Formula	Symmetry	System	lab value	Functional	Remark	Result
YScSi2O7	C2	-	-	DFT (PBE)	doubtful	mh* (harmonic average over directions) 2.422 m_e
trigonal InBP₂	P3m1	-	-	DFT (PBEsol)	-	density of electronic states g(E) within roughly 0.2 eV on either side of the Fermi level 0.142 states/eV per atom
BiSbTe3	-	sheet, -1.5% biaxial strain in its plane	-	r2SCAN+D4	doubtful	electron affinity (EA) 3.99 eV
hexagonal Ge₃Hf₃N₈	P6̄	-	-	PET-OMat-S (machine-learned potential)	-	shear modulus (VRH average) 35.93 GPa; isotropic Young's modulus in the Voigt–Reuss–Hill (VRH) scheme 99.31 GPa; elastic stiffness coefficient c11 188.9 GPa; elastic stiffness coefficient c12 128.7 GPa; elastic stiffness coefficient c13 91.75 GPa; elastic stiffness coefficient c33 262.3 GPa
InGaAlSb3	P3m1	+2% uniaxial strain along [1-100]	-	PET-MAD-S 1.6+D3(BJ) (machine-learned potential)	-	average volume per atom 30.9 A^3/atom
monoclinic V₃Pd₂O₉	Cc	-	-	PBE+U	-	calculated Eg sampled on the k-grid (possibly larger than the full-zone gap, set to 0 when less than 0.1 eV) 0.77 eV
trigonal RuIr₂Ni	P3m1	-	-	MACE-MPA-0 (machine-learned potential)	-	E_form 0.06 eV per atom
HfNbO4	I41/amd	+0.75% biaxial strain in the (100) plane	-	DFT (PBE)	-	average volume per atom 10.8 A^3/atom
rhombohedral Ni₂BiBr	R3̄m	at 2 GPa	-	DFT (PBE)	-	density of electronic states g(E) within roughly 0.2 eV on either side of the Fermi level 0.683 states/eV per atom; mean Fermi velocity ⟨vF⟩ 3.494 10⁵ m/s
CaPt	P213	-	-	DFT (PBEsol)	-	average volume per atom 20.9 A^3/atom
B2 NiMn	Pm-3m	+4.5% shear strain between [001] and [110]	-	WC	-	density of electronic states g(E) within roughly 0.2 eV on either side of the Fermi level 0.750 states/eV per atom; spin polarisation near the Fermi level -64.38 %; largest single-site spin moment (m_max) 3.428 Bohr magnetons; E_strain 8.655 meV per atom; tangential stress 5.257 GPa
orthorhombic SrPbZr₂O₆	Pmm2	-	-	HSE06@PBE	-	calculated band-gap energy 4.85 eV
monoclinic Ag₆STeCl₂	C2	-	-	PET-OMat-S (machine-learned potential)	-	E_form -0.26 eV per atom
hexagonal MoSSe	P6̄m2	-0.75% biaxial strain in the (0001) plane	MoSSe (Janus 2H-type monolayer, P3m1): highest zone-centre phonon 444 cm⁻¹ (monolayer, 10 K, Raman)	DFT-LDA	without LO-TO splitting	highest-frequency Γ mode without LO–TO splitting 468 cm⁻¹
tetragonal ordered Hf₀.₅Ti₀.₅N	P4/mmm	-1.6% uniaxial strain along [110]	-	r2SCAN meta-GGA	-	average volume per atom 10.5 A^3/atom
CdGeAs2	Aem2	-	CdGeAs2 (I-42d): shear modulus 29.5 GPa, Young's modulus 76.2 GPa, Poisson's ratio 0.315, longitudinal speed of sound 3.78 km/s	PET-OMAD-S (machine-learned potential)	-	shear modulus (VRH average) 23.54 GPa; isotropic Young's modulus in the Voigt–Reuss–Hill (VRH) scheme 62.03 GPa; Γ-point frequency of the computational cell's topmost phonon branch 268.9 cm⁻¹; energy relative to the I4̄2d ordering 27.30 meV per atom; polycrystalline Poisson's ratio ν (Hill average) 0.318; polycrystalline longitudinal sound velocity 3.993 km s⁻¹
TiReS2Se2	R3m	on the lattice of WReS2Se2	-	PBE+D3(BJ)	-	mean nearest-neighbour distance 2.433 angstrom; average nearest-neighbor distance at the 6-coordinate Ti site 2.454 angstrom
hexagonal ordered WS₁.₅Te₀.₅	P6̄m2	P3m1 order with 15% unlike pairs	-	HSE06 hybrid DFT	doubtful: it includes the strain energy of another functional's geometry	relative energy vs. the P3m1 ordering with 20% heteroatomic pairs 7.000 meV per atom
monoclinic CoAuBi₄	C2/m	-	-	SevenNet-l3i5 (machine-learned potential)	doubtful: it includes the strain energy of another functional's geometry	E_form 0.09 eV per atom
tetragonal Mn₆Cu₂CO	P4/mmm	-	-	MACE-MPA-0 (machine-learned potential)	-	shear modulus (VRH average) 46.39 GPa; isotropic Young's modulus in the Voigt–Reuss–Hill (VRH) scheme 117.1 GPa; elastic stiffness coefficient c11 168.2 GPa; elastic stiffness coefficient c12 61.81 GPa; elastic stiffness coefficient c13 41.91 GPa; elastic stiffness coefficient c33 123.6 GPa
monoclinic WTaS₂Te₂	Pm	-	-	PBE+D3(BJ)	-	average nearest-neighbor distance at the 3-coordinate Ta site 2.438 angstrom
Ga4Se3S	Pm	-	-	SevenNet-l3i5+D3(BJ) (machine-learned potential)	-	average volume per atom 23.8 A^3/atom
monoclinic Zr₂PtNiSi₄	Pm	on the lattice of Ti2PtNiSi4	-	DFT-LDA	-	density of electronic states g(E) within roughly 0.2 eV on either side of the Fermi level 0.295 states/eV per atom
Sc2AsPO8	I-4m2	+3% uniaxial strain along [100]	-	r2SCAN meta-GGA	-	calculated band-gap energy 4.38 eV